DFT results

half-Heusler VFeSb, keeping the NbFeSb lattice / r²SCAN (remark: doubtful) / Poisson's ratio (Hill average) 0.352 / longitudinal speed of sound in a polycrystal 3.439 km/s / transverse speed of sound in a polycrystal 1.642 km/s / elastic Debye temperature 212.5 K
magnesium fluoride (MgF2) (P-3m1) / HSE06@PBE / calculated band gap 9.00 eV [experiment: MgF2 (P42/mnm): band gap 12.0 eV]
molybdenum tin silicide (MoSnSi) (P3212), under biaxial strain of -2% in the (0001) plane / r2SCAN+D3(BJ) / volume 15.7 Å³/atom
Au-Cu-In-Sn compound AuCuIn2Sn4 (P-3m1) / PET-OMat-S (machine-learned potential) / volume 26.5 Å³/atom
rock-salt RbBr (Fm-3m), -1% uniaxial strain parallel to [001] / GGA-PBEsol / calculated band gap 4.20 eV [experiment: unstrained RbBr (Fm-3m): optical gap 6.6 eV (lowest absorption peak)]
Ge3SSeTe (P3m1), -1.5% biaxial strain in the (11-20) plane / GGA-PBE / energy relative to the unstrained cell 2.669 meV/atom / mean in-plane stress, positive in tension -1.234 GPa
ordered PbS0.2Se0.2Te0.6 (I4mm), +1.6% uniaxial strain parallel to [001] / GGA-PBEsol / calculated smallest direct gap 0.632 eV
Fe-Tl compound Fe2Tl (Cmmm) / BLYP (remark: not the ground state) / magnetic moment 0.00 μB/atom
tantalum oxide (Ta2O5) (Cmmm), under biaxial strain of +2.25% in the (001) plane / r²SCAN (remark: without LO-TO splitting) / highest zone-center phonon 765 cm-1
Sb2Se3 (Pnma), -1.5% biaxial strain in the (100) plane / HSE06@PBE / calculated smallest direct gap 1.198 eV [experiment: unstrained Sb2Se3 (orthorhombic, Pnma): smallest direct gap 1.17 eV (298 K)]
PtS (P42/mmc), -1.5% biaxial strain in the (100) plane / GFN1-xTB (tight binding) / energy relative to the unstrained cell 3.891 meV/atom / mean in-plane stress, positive in tension -2.319 GPa
MoSi2-type Cr2Al, +2% uniaxial deformation along [110], cell otherwise fixed / CHGNet 0.3.0 (machine-learned potential) / lowest optical phonon at the zone centre (negative if imaginary) 189.6 cm⁻¹
ordered Hg0.5Zn0.5S (P63mc), +0.8% uniaxial strain parallel to [11-20] / Stillinger-Weber (force field) (remark: without LO-TO splitting) / highest zone-center phonon 449 cm-1
B1 InN, at 6 gigapascals / GGA-PBEsol / lattice constant a 4.593 Å / density 8.829 g/cm³ / mean distance to the nearest neighbour 2.297 Å / shortest distance from N to its first shell of neighbours 2.297 Å / longest distance from N to its first shell of neighbours 2.297 Å / change in volume -3.034 % [experiment: InN (P63mc) at ambient pressure: density 6.88 g/cm³]
SnHfSiO6 (P2), +2% biaxial strain parallel to (001), zero out-of-plane strain / MACE-MPA-0 (machine-learned potential) / energy relative to the unstrained cell 7.928 meV/atom / mean in-plane stress, positive in tension 3.072 GPa
SmFe2S4 (Cccm) / GGA-PBE / volume 20.0 Å³/atom
Ta2Ru3Co3 (Pmmm) / PBE+rVV10L / density of states within about 0.2 eV of the Fermi level 1.067 states/eV per atom
Co-Pt-Ni compound CoPtNi2 (R-3m) / PET-OMat-S (machine-learned potential) / lowest optical phonon at the zone centre (negative if imaginary) 73.75 cm⁻¹
KYSn2O6 (Amm2), at 5 GPa / r²SCAN / electron effective mass 0.26 m_e
ordered Cd0.5Zn0.5S (R3m) / GGA-PBEsol / volume 22.2 Å³/atom
gallium selenide (GaSe), 2D sheet, in-plane strain: +2%, biaxial / DFT-LDA (remark: without LO-TO splitting) / highest zone-center phonon 309 cm-1
ordered In0.5Al0.5N (P4/mmm) / GGA-PBE / volume 11.1 Å³/atom
Fe-Co-Ni compound Fe2CoNi (P4mm), +1.5% uniaxial strain parallel to [100] / EAM (force field) / energy relative to the unstrained cell 0.858 meV/atom / uniaxial stress, positive in tension 1.484 GPa
WSiC2 (P3m1), [11-20], [1-100] shear strain component = +3% / rVV10 / density of states within about 0.2 eV of the Fermi level 0.392 states/eV per atom
RuVCN (P3m1) / PBE+SOC (remark: doubtful: it includes the strain energy of another functional's geometry) / formation energy -0.20 eV/atom
KZnSb (P63mc) / PET-OMAD-S (machine-learned potential) / formation energy -0.28 eV/atom
Sb5Al3P4As4 (P1) / PBE+D3(BJ) (remark: doubtful: it relaxed to a cell whose proportions differ from the given one's by over 8%) / volume 23.0 Å³/atom
MnP-type NiSi, under biaxial strain of -0.8% in the (010) plane / DFT-LDA / volume 11.4 Å³/atom [experiment: unstrained NiSi (Pnma): volume 12.10 Å³/atom (diffraction)]
ordered Hf0.4Ti0.6N (R-3m), -0.5% uniaxial strain parallel to [0001] / GGA-PBE / lattice constant a 3.104 Å / lattice constant c 37.54 Å / density 9.077 g/cm³ / mean distance to the nearest neighbour 2.176 Å / shortest distance from Ti to its first shell of neighbours 2.147 Å / longest distance from Ti to its first shell of neighbours 2.172 Å
Eu-Cr-Mn-Bi compound Eu2CrMnBi4 (Imm2) / PET-OMat-S (machine-learned potential) / lowest optical phonon at the zone centre (negative if imaginary) 40.83 cm⁻¹
Fe-Co-Pd compound Fe3CoPd2 (P3m1) / GGA-PBEsol (remark: doubtful) / density of states within about 0.2 eV of the Fermi level 1.128 states/eV per atom / spin polarisation near the Fermi level -67.46 %
Cu3Se2 (P-421m) / GGA-PBEsol / volume 16.7 Å³/atom [experiment: volume 17.56 Å³/atom (diffraction)]